Calculations on trigonal Cl6CsMnY (P-31c) with HSE yield a computed bandgap of 5.5 eV.
With rSCAN, we obtain for rhombohedral CdCl12Cs4In2 (R-3m) a computed bandgap of 2.4 eV.
With HSE, we obtain for Li2CuTaSe2S2 (Fmm2) a computed bandgap of 2.0 eV.
With DFT-LDA, we obtain for rhombohedral AlCdPTe (R3m) a computed bandgap of 0.3 eV.
With DFT-LDA, we obtain for monoclinic Nb2S5 (C2/m) a computed bandgap of 0.0 eV.
With DD-RSH-CAM, we obtain for orthorhombic ordered Mg0.5Cd0.5S (Pmc2_1) a computed bandgap of 3.9 eV.
Calculations on trigonal carbon diselenide (P-3m1) with HISS+SOC yield a computed bandgap of 0.0 eV.
Calculations on monoclinic In2Pd4SbSn (Pm) with HSEsol yield a computed bandgap of 0.0 eV.
With DD-r²SCANH, we obtain for monoclinic C4H9PO4S (Pc) a computed bandgap of 7.5 eV.
Calculations on orthorhombic Mg4SSe2Te (C222) ([001] axis strained uniaxially by -1.6%) with HSE12s yield a computed bandgap of 3.2 eV.
With TM, we obtain for monoclinic AuNi3SbSn2 (Cm) (+3% (001) biaxial strain) a computed bandgap of 0.0 eV.
In experiments on Sc2Se3 (Fddd), the band gap is 2.13 eV. Calculations on orthorhombic scandium(III) selenide (Pnma) with PBE0-1/3 yield a computed bandgap of 2.1 eV.
With r²SCAN, we obtain for ScAlTa2O8 (P2) (on the lattice of LuAlTa2O8) a computed bandgap of 3.9 eV.
When unstrained Na3PS4 (P-421c) is measured, the band gap is 4.05 eV (powder, UV-vis diffuse reflectance). Calculations on orthorhombic sodium thiophosphate (Pmn2_1) (in the unit cell of Na3PSe4) with PBEsol+D3(BJ) yield a computed bandgap of 2.5 eV.
With DFT-LDA, we obtain for orthorhombic B2CoNi (Amm2) a computed bandgap of 0.0 eV.
With BEEF-vdW, we obtain for hexagonal AgCuIn2 (P-6m2) a computed bandgap of 0.0 eV.
Calculations on orthorhombic AlBi4In4P (Imm2) with HSE yield a computed bandgap of 0.0 eV.
With HSEsol, we obtain for monoclinic AlCsMgP2 (C2/m) (in the unit cell of CsCdAlP2) a computed bandgap of 2.2 eV.
When Np (Pnma) is measured, the band gap is 0 eV (a metal, no gap). Calculations on Np (Im-3m) with HSE yield a computed bandgap of 0.0 eV.
With DFT-LDA, we obtain for hexagonal AlC2InV4 (P-6m2) a computed bandgap of 0.0 eV.
Calculations on Y2WMoSi2C (Cm) (-1% uniaxial strain along [001]) with GGA-PBEsol yield a computed bandgap of 0.0 eV.
With r²SCAN+D3(BJ), we obtain for rhombohedral CaO3Sb (R-3) (in the unit cell of CaBiO3) a computed bandgap of 1.7 eV.
With r²SCAN, we obtain for orthorhombic Ga3InZn4Zr8 (Immm) a computed bandgap of 0.0 eV.
With HSE06+D3, we obtain for C16H8N2 (P-1) (at 1 GPa) a computed bandgap of 2.0 eV.
With HSE, we obtain for orthorhombic In2S4Sn (Cmcm) (in the unit cell of Sc2SnS4) a computed bandgap of 0.4 eV.
With HSE, we obtain for monoclinic MoPt2S4Te2 (C2/m) a computed bandgap of 0.6 eV.
Calculations on monoclinic C12H12Te4 (C2/m) (external pressure of 4.5 GPa) with HSE06+D3 yield a computed bandgap of 0.7 eV.
With rev-vdW-DF2, we obtain for WCl6 (R-3) (+4.5% shear strain between [1-100] and [11-20]) a computed bandgap of 1.5 eV.
With r²SCAN, we obtain for monoclinic Li5O5Sb (C2/m) (in the unit cell of Li5BiO5) a computed bandgap of 3.4 eV.
Calculations on tetragonal BeCd3Te4 (I-42m) (applied [100]–[001] shear of +3.38%) with HSE yield a computed bandgap of 1.9 eV.
With HSE, we obtain for rhombohedral Al4CoNi2 (R-3m) a computed bandgap of 0.0 eV.
With HSE, we obtain for monoclinic Ga4In2PSb5 (Cm) (in the unit cell of In2Al4PSb5) a computed bandgap of 0.4 eV.